HSE06@PBE gives InGa₂Al₃N₆ (#156) a calculated bandgap of 2.15 eV. rigid-ion Morse (force field) gives Zr2GeSiO8 (I-4) (-1.6% uniaxial strain along [100]) an energy relative to the unstrained structure of 3.060 meV/atom and a uniaxial stress (tension positive) of -5.947 GPa. DFT-LDA predicts that Ba₂TiSnO₆ (#225) (remark: without LO-TO splitting) has a highest optical phonon frequency at Γ of 765 cm⁻¹. DFT (PBE) gives VSiC₂ (#160) a ΔHf of 0.05 eV/atom. PBE+D3(BJ) gives ordered GaP₀.₆₂₅As₀.₃₇₅ (#6) an atomic volume of 21.6 Å³/atom. PBE0 gives FeAs₄ (#15) (remark: doubtful: the step to a band edge, which was taken from another method's bands, may not hold here) a calculated direct band gap of 2.462 eV. rSCAN gives HfPt₂Se₆ (#164) (+1% uniaxial strain along [1-100], other dimensions held) a near-Fermi-level density of states (DOS, window half-width ≈ 0.2 eV) of 0.102 states/eV per atom. rSCAN gives PbHgSeTe (R3m) (remark: doubtful: the average over energy may be far from the value at the Fermi level itself, and can even change the other way) a near-Fermi-level density of states (DOS, window half-width ≈ 0.2 eV) of 0.156 states/eV per atom. PBE+U predicts that Rb₂Mn₃Ge₅O₁₄ (#1) has a ΔHf of -2.11 eV/atom. DFT (PBE) gives YSc₂AlN₄ (#119) (+1.5% uniaxial strain along [100], other dimensions held) a calculated bandgap of 0.44 eV. DFT (PBE) predicts that NdCo2Al9 (P6/mmm) has an atomic volume of 17.2 Å³/atom. r2SCAN meta-GGA predicts that Hf₂ZrC₃ (#139) (on the lattice of Hf2TaC3) has a near-Fermi-level density of states (DOS, window half-width ≈ 0.2 eV) of 0.115 states/eV per atom. DFT (PBEsol) gives Li₄CaCdSn₂ (#166) a near-Fermi-level density of states (DOS, window half-width ≈ 0.2 eV) of 0.276 states/eV per atom. DFT (PBEsol) predicts that Al2PAs (Pmn21) (remark: without LO-TO splitting) has a highest optical phonon frequency at Γ of 418 cm⁻¹. DFT (PBE) predicts that Ti4NiCu3Al4 (Pm) (+0.75% biaxial strain in the (001) plane) has a near-Fermi-level density of states (DOS, window half-width ≈ 0.4 eV) of 0.838 states/eV per atom, an electron spin polarization in an energy window around EF of 3.36 %, a largest atomic spin magnetic moment of 0.828 Bohr magnetons, an energy relative to the unstrained structure of 1.213 meV/atom and an average in-plane normal stress (+ tensile, − compressive) of 1.905 GPa. DFT (PBE) gives AlGa₂N₃ (#9) (-0.5% uniaxial strain along [100]) an atomic volume of 11.4 Å³/atom. HSEsol gives an atomically thin sheet of InI (-1.6% biaxial strain in its plane) an electron affinity of 2.48 eV. PET-OMAD-S+D3(BJ) (machine-learned potential) gives ordered Mg₀.₆₂₅Zn₀.₃₇₅O (#160) (-2.25% biaxial strain in the (0001) plane) an energy relative to the unstrained structure of 11.62 meV/atom and an average in-plane normal stress (+ tensile, − compressive) of -9.071 GPa. rVV10 gives In₈MoSSe₆ (#156) a near-Fermi-level density of states (DOS, window half-width ≈ 0.4 eV) of 0.317 states/eV per atom. r2SCAN meta-GGA predicts that ThSbTe (#129) (+1.5% biaxial strain in the (001) plane) has an ε⊥ (normal to the (001) plane) of -1.198 %. PET-OMat-S (machine-learned potential) gives ThGa₂ (#191) (-0.75% biaxial strain in the (0001) plane) (remark: without LO-TO splitting) a highest optical phonon frequency at Γ of 265 cm⁻¹. DFT (PBEsol) gives VTaGe₄ (#26) (+1% uniaxial strain along [001]) a calculated bandgap of 0.00 eV. DFT (PBEsol) gives an atomically thin sheet of SnSSe (+2% biaxial strain in its plane) (remark: without LO-TO splitting) a highest optical phonon frequency at Γ of 313 cm⁻¹. PET-MAD-S 1.6 (machine-learned potential) gives Na3AuI4 (R-3m) an atomic volume of 31.8 Å³/atom. DFT (PBEsol) predicts that CaZn₂P₂ (#164) (-1% uniaxial strain along [0001]) (remark: doubtful) has an average high-frequency dielectric constant of 11.41 and an orientationally averaged refractive index in the long-wavelength limit of 3.378. DFT (PBE) gives ordered Mg₀.₂₅Zn₀.₇₅O (#160) (-1.5% biaxial strain in the (10-10) plane) a me* of 0.19 m_e. r²SCAN+rVV10 gives GaB2As2P (Amm2) a crystal density of 3.768 g/cm^3, an average nearest-neighbor distance of 1.974 angstrom, a lattice constant a of 7.423 angstrom, a b of 3.474 angstrom and a lattice constant c of 18.60 angstrom. LDA (VWN) gives wurtzite BP (#186) (+3% uniaxial strain along [11-20], other dimensions held) a calculated direct band gap of 2.370 eV. Measurements on BP (F-43m) find a smallest direct gap of 4.25 eV (film, photo- and electroreflectance). PET-OMAD-S (machine-learned potential) gives rhombohedral KNbO₃ (#160) (-1.6% uniaxial strain along [11-20]) an energy relative to the unstrained structure of 1.505 meV/atom and a uniaxial stress (tension positive) of -2.464 GPa. DFT (PBEsol) predicts that ordered Hf₀.₂₅Zr₀.₇₅Se₂ (#12) (-1.2% uniaxial strain along [100]) has an energy relative to the unstrained structure of 0.763 meV/atom and a uniaxial stress (tension positive) of -0.775 GPa. PET-OMat-S (machine-learned potential) gives a sheet of WSSe (+1% uniaxial strain in its plane, at right angles to a shortest lattice vector) a minimum optical phonon frequency ω_min at the Γ point (imaginary modes negative) of 107.8 cm⁻¹. DFT (PBE) predicts that Na₂TaNbO₆ (#38) (+2.4% uniaxial strain along [010], other dimensions held) has a calculated bandgap of 2.37 eV.